[GGA-PBEsol] SrZrO₂Se in P4/mmm: mass per unit volume = 5.187 g cm⁻³, mean NN distance = 2.372 angstrom, cell parameter a = 4.160 angstrom, lattice parameter c = 5.360 angstrom, avg. NN distance at the Sr site (12 neighbors) = 3.242 angstrom
[HSE06@PBE] Sn4SSeTe2 in Pm: calculated VBM–CBM gap = 0.5 eV
[GGA-PBEsol] Mg2Si in Fm-3m: mass per unit volume = 2.018 g cm⁻³, mean NN distance = 2.737 angstrom, cell parameter a = 6.320 angstrom, avg. NN distance at the Si site (8 neighbors) = 2.737 angstrom [experiment: density 1.95 g/cm³, a = 6.35 Å (cF12)]
[GGA-PBEsol] CoCu in Pmm2, +1.5% biaxial strain in the (001) plane, other dimensions held (remark: doubtful): strain energy per atom = 5.673 meV atom⁻¹
[MACE-MPA-0 (machine-learned potential)] Fe₄SnSi₃ in R3 (remark: without LO-TO splitting): ω_max(Γ) = 343 cm^-1
[DFT-LDA] InGaS2 in P4/mmm (remark: without LO-TO splitting): ω_max(Γ) = 256 cm^-1
[GGA-PBE] CoNiAl₂ in Pmmm: D(E) averaged from about 0.4 eV below to about 0.4 eV above EF = 0.483 states/eV per atom, spin polarization around the Fermi energy = 11.81 %, largest on-site spin moment = 0.530 μB, energy relative to the ordered P2/m structure = -2.606 meV atom⁻¹
[DFT-LDA] VOCl (vanadium oxymonochloride), two-dimensional structure: magnetization M = 0.7 μB per atom
[DFT-LDA] ScIn₂P₂Sb in P-6m2: D(E) averaged from about 0.2 eV below to about 0.2 eV above EF = 0.396 states/eV per atom
[WC] L12 FeNi3 in Pm-3m: D(E) averaged from about 0.2 eV below to about 0.2 eV above EF = 0.762 states/eV per atom, Fermi-surface average of vF = 2.925 10⁵ m/s, spin polarization around the Fermi energy = -58.13 %, largest on-site spin moment = 2.897 μB [experiment: ordered moment 3.1 μB (single crystal, for Fe, 300 K, atomically ordered, neutron scattering)]
[r²SCAN] BaAl₂ in Fd-3m: K0 = 44 GPa
[optB88-vdW] Al₃B₅N₈ in Cm, -1% uniaxial strain along [100]: electron band mass = 0.42 mₑ
[GGA-PBEsol] CaSrF2I2 in R-3m: mass per unit volume = 4.167 g cm⁻³, mean NN distance = 2.773 angstrom, cell parameter a = 4.094 angstrom, lattice parameter c = 34.55 angstrom, avg. NN distance at the Ca site (6 neighbors) = 3.042 angstrom
[WC] NbCrMo in P3m1: calculated VBM–CBM gap = 0.0 eV
[DFT-LDA] Nb₄N₅ in I4/m, -1.5% biaxial strain in the (100) plane: D(E) averaged from about 0.2 eV below to about 0.2 eV above EF = 0.215 states/eV per atom
[DFT-LDA] BeCd₄Zn₃Te₈ in Pm, +2% biaxial strain in the (100) plane, other dimensions held: calculated Eg^dir = 0.799 eV
[GGA-PBE] TaW in Cmmm: cell volume per atom = 17 Å³ per atom
[BLYP] Co2Pt2PdNi in C2/m, +0.5% biaxial strain in the (001) plane: calculated VBM–CBM gap = 0.0 eV
[GGA-PBE] GaS (gallium monosulfide), two-dimensional structure: electron affinity = 3.9 eV
[r²SCAN] FeCoNi2 in Pmma, +1.6% biaxial strain in the (001) plane: calculated VBM–CBM gap = 0.0 eV
[rigid-ion Morse (force field)] Sc2O3 in C2/m, -3.6% uniaxial strain along [001]: strain energy per atom = 13.06 meV atom⁻¹, uniaxial stress (+ tensile, − compressive) = -9.331 GPa
[PBE+D3] Cu₂ZnSnSe₄ (copper zinc tin selenide) in I-42m, -0.75% biaxial strain in the (100) plane: strain energy per atom = 0.521 meV atom⁻¹, average in-plane stress (tensile positive) = -0.494 GPa
[PET-OMat-S (machine-learned potential)] MnInAl in Fmmm (remark: without LO-TO splitting): ω_max(Γ) = 351 cm^-1
[WC] inverse perovskite Ti₃AlN: cell volume per atom = 14 Å³ per atom
[HSE06@PBE] GaAl₃N₄ in Pm, Pm order with 42% unlike pairs: calculated VBM–CBM gap = 4.9 eV [experiment: Al0.75Ga0.25N (alloy, wurtzite, P63mc): band gap 5.25 eV (film, 300 K, deep-UV photoluminescence)]
[GGA-PBE] GaAlTe₃ in Imma (remark: doubtful: it includes the strain energy of another functional's geometry): formation energy from the elements = -0.1 eV per atom
[EAM (force field)] NiPd in P-3m1: cell volume per atom = 13 Å³ per atom
[GGA-PBE] Ti₃AlB₂ in P6₃/mmc, on the lattice of Ti3AlC2: mean NN distance = 2.265 angstrom, avg. NN distance at the B site (6 neighbors) = 2.181 angstrom
[rSCAN] HfZr₂TiO₈ in P2/m (remark: doubtful: it includes the strain energy of another functional's geometry): formation energy from the elements = -3.6 eV per atom
[PBE+D4] zinc-blende cadmium(II) selenide, -0.75% biaxial strain in the (111) plane: calculated VBM–CBM gap = 0.5 eV [experiment: unstrained CdSe (zincblende, F-43m): band gap 1.7 eV (300 K)]
[GGA-PBE] ZrFe₄As₂ in P4₂/mnm: formation energy from the elements = -0.4 eV per atom
[GGA-PBEsol] rhombohedral LaAlO3 in R-3c, +1% biaxial strain in the (0001) plane: strain energy per atom = 2.659 meV atom⁻¹, average in-plane stress (tensile positive) = 4.238 GPa